## SrHfZn6Ge3 (P-6), +1.6% biaxial strain in the (0001) plane
PET-OMat-S (machine-learned potential) results
V/N: 18.8 Å³ per atom

## GeSb2Se2Te2, ultrathin sheet, uniaxial Δa/a_0 = +0.75%, with a the shortest lattice vector
DFT (PBEsol) results
remark: doubtful
VBM depth below vacuum: 5.65 eV

## Sr2H2ClBr (No. 99), [100] axis strained by +1.6%, remaining dimensions unchanged
HSE06@PBE results
calculated direct gap E_g,dir: 5.082 eV

## VZrP (No. 62), -1% equibiaxial strain in (100)
r2SCAN meta-GGA results
average DOS within approximately ±0.4 eV of the Fermi level: 0.452 states/eV per atom
strain energy per atom: 3.457 meV atom⁻¹
half-trace of the in-plane stress tensor (compression negative): -3.503 GPa

## Si2GeO6 (C2), +3% biaxial strain in the (001) plane
DFT-LDA results
remark: doubtful
m_h* (harmonic average over directions): 3.446 m₀

## Bi2MnCa (No. 129), +1.2% equibiaxial strain in (100)
DFT (PBEsol) results
V/N: 26.4 Å³ per atom
experiment: unstrained Bi2MnCa (P4/nmm): volume = 28.05 Å³/atom (diffraction)

## Mo3Hf3C2N4 (No. 156)
PET-MAD-S 1.6 (machine-learned potential) results
elastic modulus C44: 182.0 GPa
Voigt-Reuss-Hill Poisson ratio ν_VRH: 0.246
longitudinal sound speed in the polycrystalline material: 6.556 km s⁻¹
v_t (polycrystal): 3.803 km s⁻¹
elastic Debye temperature θ_D: 561.0 K

## HfGeSi2O8 (Pm), +3% biaxial strain in the (010) plane
DFT (PBE) results
m_e*: 0.52 m₀

## MoW2NbTe8 (No. 187)
r2SCAN+rVV10 results
formation energy per atom: -0.24 eV/atom

## GeSi2N4 (No. 6), -2% uniaxial strain parallel to [001]
SevenNet-0+D3(BJ) (machine-learned potential) results
V/N: 11.0 Å³ per atom

## ordered Hf0.5Zr0.5SiO4 (No. 119), -4.5% equibiaxial strain in (110)
r2SCAN meta-GGA results
m_e*: 1.74 m₀

## Pb2TiTaO6 (P4/mmm)
DFT (PBE) results
unit-cell edge length a: 4.033 Å
unit-cell edge length c: 8.091 Å
density ρ: 9.326 g/cm^3
avg. NN distance r_NN: 2.157 Å
shortest Ti–neighbor distance in the first coordination shell: 2.017 Å
longest Ti bond length in the first coordination shell: 2.033 Å

## w-boron nitride
DFT (PBE) results
lowest zone-center optical phonon frequency (negative if imaginary): 471.7 1/cm

## Cu (Fm-3m)
DFT (PBEsol) results
elastic modulus C44: 91.97 GPa
Voigt-Reuss-Hill Poisson ratio ν_VRH: 0.342
longitudinal sound speed in the polycrystalline material: 5.146 km s⁻¹
v_t (polycrystal): 2.521 km s⁻¹
elastic Debye temperature θ_D: 374.2 K
experiment: C44 = 75 GPa (from elastic measurements), Poisson's ratio = 0.34 (fcc, 298 K), longitudinal speed of sound = 4660 m/s (ultrasonic), transverse speed of sound = 2270 m/s, or 2.27 km/s (298 K, rolled), Debye temperature = 343 K (low-temperature value)

## STO (SrTiO3) (No. 74)
r2SCAN meta-GGA results
remark: doubtful
m_h* (harmonic average over directions): 1.268 m₀

## B2PN (No. 115), -2.4% biaxial (001) strain at constant perpendicular cell length
r2SCAN meta-GGA results
lowest zone-center optical phonon frequency (negative if imaginary): 430.8 1/cm